Computed values

Crystal, Space group, System, Method, Remark, Result, expt.
Ti6GeSi2(10-10) surface, P-62m, 17.8 Å film, HSE06, -, E_vac − E_F 3.88 eV, -
MgW4Ir5(110) surface, P4/mmm, 5.9 Å film, PBEsol, -, E_vac − E_F 4.79 eV, -
Rb2CuAuCl2Br4, I4/mmm, "Br-site Te, 1 in 12", PBEsol, -, total spin magnetic moment of the cell 1 μB; largest on-site spin moment 0.425 μB, -
Na3Mn2SbO6, C2/m, -, HISS, -, calculated largest spacing between adjacent energy levels near the Fermi level 3.809 eV; calculated HOMO-LUMO gap 3.809 eV; largest on-site spin moment 4.472 μB, -
BeV2O6, C2, -, r²SCAN+D3(BJ)-ATM, -, calculated largest spacing between adjacent energy levels near the Fermi level 2.793 eV; calculated HOMO-LUMO gap 2.793 eV, -
Mo6AgSe8 Chevrel phase, -, -, r2SCAN, -, a-axis lattice constant 9.806 Å; unit-cell edge length c 11.34 Å, "a = 9.65, c = 11.3 Å (rhombohedral, hexagonal axes)"
Ba2CaRuO6, Fm-3m, "(110) surface, 8.8 Å film", vdW-DF2, not the ground state; doubtful: it includes the strain energy of another functional's geometry, surface energy σ 1.18 J m⁻², -
ordered MoSe1.5Te0.5, -, atomically thin sheet, PBEsol, doubtful, electron affinity χ 4.03 eV, -
ordered Ge0.875Si0.125, Pm, "neutral missing Si atom, 32-atom cell", HSE06, doubtful, total spin magnetic moment of the cell 0.250 μB; largest on-site spin moment 0.099 μB, -
SbVS4, P2/m, "atomically thin sheet, 3 layers", r²SCAN+D3(BJ), doubtful, D(E) averaged from about 0.2 eV below to about 0.2 eV above E_F 0.332 states/eV per atom, -
Zr4IrGa(100) surface, I422, 13.2 Å film, r²SCAN+SOC, -, calculated band gap E_g 0.00 eV, -
LaRhSi2, P21/m, -, LDA, doubtful: it includes the strain energy of another functional's geometry, formation energy from the elements -0.95 eV atom⁻¹, -
HfWRuC, P-6m2, "neutral interstitial H, 32-atom cell, from the pure elements", HSE06, doubtful: it includes the strain energy of another functional's geometry, formation energy E_f -0.60 eV, -
BaAg2(11-20) surface, P6/mmm, 12.0 Å film, r²SCAN+SOC, doubtful: it includes the strain energy of another functional's geometry, surface energy σ 0.67 J m⁻², -
Ca2Mg3La, P4/mmm, "neutral missing Ca atom, 72-atom cell", PBEsol, -, D(E) averaged from about 0.4 eV below to about 0.4 eV above E_F 0.961 states/eV per atom, -
delafossite CuGaO2, R-3m, "Cu-site Be, 25% Be", HSE06, -, calculated largest spacing between adjacent energy levels near the Fermi level 2.038 eV; calculated HOMO-LUMO gap 0.000 eV, "undoped CuGaO2 (R-3m): band gap 2.55 eV (powder, optical absorption)"
NpAl4(100) surface, Imma, 8.8 Å film, PBEsol, not the ground state; doubtful, surface energy σ 1.42 J m⁻², -
Y6AuAg5, P2/m, -, r²SCAN+SOC, -, D(E) averaged from about 0.4 eV below to about 0.4 eV above E_F 0.653 states/eV per atom, -
orthorhombic CaFeO3, -, -, r2SCAN, -, D(E) averaged from about 0.4 eV below to about 0.4 eV above E_F 0.174 states/eV per atom; DOS spin polarization near E_F 6.80 %; largest on-site spin moment 3.265 μB, "ordered moment 3.5 μB (for Fe, the larger of two Fe moments, in a spiral model, at 15 K, by neutron diffraction, on a powder)"
IrAsSe, P213, -, SCAN0, -, median optical transition energy E_med 5.707 eV, -
PbCd5S3Te3, Cm, "neutral Pb-on-Cd antisite (site 4 of 5), 36-atom cell, from the pure elements", PBEsol, -, formation energy E_f 0.58 eV, -
Zr2TiS3Se3, Cm, "atomically thin sheet, 2 layers", r²SCAN+D3(BJ), -, electron affinity χ 5.53 eV, -
Li2CaI4(110) surface, C2/m, 4.3 Å film, LAK, -, valence band maximum below the vacuum level 6.67 eV, -
Y3CuAl3Si2, P-62m, "(10-10) surface, 5.9 Å film", HISS, doubtful: it includes the strain energy of another functional's geometry, surface energy σ 1.30 J m⁻², -